First-principles data

Crystal & Space group & System & observed & Theory & Remark & Result \\
\hline
tetragonal zinc fluoride (110) surface & - & 6.8 Å thick film & bulk ZnF2 (P42/mnm): band gap = 7.0 eV & PBE0@PBE & - & calculated band gap 6.71 eV \\
SiGe3N4O2 & P1 & - & - & SCAN & - & mean electron effective mass 0.37 electron masses \\
Nb$_{3}$VO$_{8}$ & #71 & - & - & PBEsol & doubtful & formation energy -2.64 eV per atom \\
yttrium niobate (001) surface & #13 & 7.9 Å thick film & - & HSE06@PBE & - & ionization potential 8.37 eV \\
ordered Ga$_{0.25}$Al$_{0.75}$N & #156 & neutral Al vacancy defect (site 1 of 3), biaxially strained by +3% in the (0001) plane, cell of 32 atoms & - & PBEsol & - & net spin moment of the cell 1.062 μB; largest spin moment on one atom 0.399 μB \\
CdSb-type zinc monoantimonide & - & - & a = 6.162 Å (orthorhombic ZnSb, single crystal, 9 K, single-crystal XRD, on the paper's own axes), density = 6.33 g/cm³ (300 K) & PBE & - & lattice constant a 6.282 Å; lattice constant b 7.818 Å; lattice constant c 8.216 Å; density 6.161 g/cm³; mean distance to the nearest neighbour 2.686 Å; shortest distance between two atoms 2.686 Å \\
BeNi$_{3}$Al$_{2}$ (010) surface & #65 & 18.0 Å thick film & - & PW91 & - & density of states within about 0.2 eV of the Fermi level 0.484 states/eV per atom \\
RbKCu$_{2}$O$_{4}$ & #38 & - & - & MACE-MPA-0+D3(BJ) (machine-learned potential) & doubtful: it relaxed to a cell whose proportions differ from the given one's by over 8% & formation energy -1.13 eV per atom \\
K2BiAsSnS6 & P3 & - & - & LDA & - & mean electron effective mass 0.65 electron masses \\
CaMnBi2 & P4/nmm & (100) surface, 4.6 Å film & - & LDA & not the ground state; doubtful: it includes the strain energy of another functional's geometry & surface energy 0.66 J/m² \\
TiVO$_{4}$ (100) surface & #113 & 4.6 Å thick film & - & WC & - & work function 5.08 eV \\
PdPt3 & Pm-3m & - & - & MACE-MPA-0 (machine-learned potential) & - & bulk modulus 227 GPa \\